Simulation summary

crystal, space group, case, theory, remark, calculated energy band gap [eV], experimental value
antifluorite Na2Se, "Fm-3m, cubic", (110)-plane biaxial strain: -1%, HSE06@PBE, -, 2.98, -
MoReS2Te2, -, two-dimensional crystal, r²SCAN, -, 0.00, -
orthorhombic TiTaNbRu3, "Amm2, orthorhombic", -, r²SCAN, -, 0.00, -
tetragonal KSn2Br5, "I4/mcm, tetragonal", cell parameters taken from KSn2I5, HSE06@PBE, -, 3.32, -
rhombohedral Nb2CO, "R-3m, rhombohedral", -, rSCAN, -, 0.00, -
orthorhombic CSi3O8, "Cmmm, orthorhombic", -, HSE06@PBE, -, 4.00, -
SrBiTe2F, -, two-dimensional crystal, LAK, -, 0.83, -
orthorhombic BaSrCa2Sn2, "Pmn2_1, orthorhombic", -, LDA, -, 0.27, -
monoclinic IrCoSi2, "P2_1, monoclinic", -, HSE03, -, 0.00, -
monoclinic HfNbNO3, "P2_1, monoclinic", (001)-plane biaxial strain: -1%, GGA-PBEsol, -, 2.53, -
tetragonal Mn3Pt, "P-4m2, tetragonal", -, r²SCAN, -, 0.00, "Mn3Pt (cubic L1_2, Pm-3m): band gap = 0 eV (metallic, no gap)"
W2SSe3, Pmn21, -, HSE06@PBE, -, 1.41, -
VFe2Co, P4/mmm, +1.5% uniaxial strain along [100], r²SCAN, doubtful, 0.00, -
rhombohedral Ga2SeTe2, "R-3m, rhombohedral", -, vdW-DF-cx, -, 0.00, "Ga2SeTe2 (defect zincblende with ordered vacancy planes, F-43m): band gap = 1.22 eV (optical transmission and reflectance)"
orthorhombic Ca3CdO4, "Cmmm, orthorhombic", -, GW (G0W0 from PBEsol), -, 4.17, -
elpasolite Cs2NaLuCl6, -, -, GGA-PBEsol, -, 5.14, -